Q: What does r²SCAN give for PtPd₂In (space group P4/mmm)?
A: The cell parameter a is 4.040 angstrom, the unit cell dimension c is 3.948 angstrom, the density is 13.47 g/cm^3 and the ⟨d_NN⟩ is 2.825 angstrom.

Q: What does PBEsol give for SrLaZn₃In (space group P3m1) (remark: without LO-TO splitting)?
A: The maximum zone-center phonon frequency (no LO-TO splitting) is 180 1/cm.

Task: estimate the AM05 result for Ag₃O (space group P3̄1m).
Answer: atomic volume 14.8 Å³/atom
When it is measured, the volume is 15.16 Å³/atom (diffraction).

Task: estimate the r2SCAN+D3(BJ) result for SnPdTe₃S (space group Cm) (remark: doubtful).
Answer: calculated band gap 0.00 eV

Task: estimate the DD-PBE0 result for Rb₂P₅N (space group Fmmm).
Answer: calculated band gap 1.73 eV

Q: What does PBEsol give for Co₂PdPt (space group P4/mmm)?
A: The atomic volume is 12.8 Å³/atom.

Q: What does r2SCANh give for LaInO3 (space group Imma)?
A: The calculated band gap is 4.18 eV.

Task: estimate the HSE06 result for Zr₄CN₃ (space group Pm).
Answer: atomic volume 13.7 Å³/atom

Q: What does r²SCAN give for BaCdH₂O₂F₂ (space group Pm)?
A: The density is 4.686 g/cm^3, the ⟨d_NN⟩ is 1.538 angstrom, the cell parameter a is 5.118 angstrom, the unit-cell edge length b is 3.796 angstrom, the unit cell dimension c is 5.869 angstrom and the β angle of the conventional unit cell is 91.18 degrees.

Q: What does PET-OMAD-S (machine-learned potential) give for Y3GaSe2 (space group Immm) (-1% biaxial strain in the (001) plane) (remark: without LO-TO splitting)?
A: The maximum zone-center phonon frequency (no LO-TO splitting) is 208 1/cm.

Task: estimate the PBEsol result for Hf₂ZnN (space group R3̄m).
Answer: electrical resistivity at 300 K 25.6 μΩ-cm

Task: estimate the r²SCAN result for pyrite-type PtSb₂ (space group Pa3̄) ((001) biaxial strain, ε = -0.75%).
Answer: atomic volume 22.7 Å³/atom
In the lab, unstrained PtSb2 (Pa-3) shows a volume of 22.28 Å³/atom (diffraction).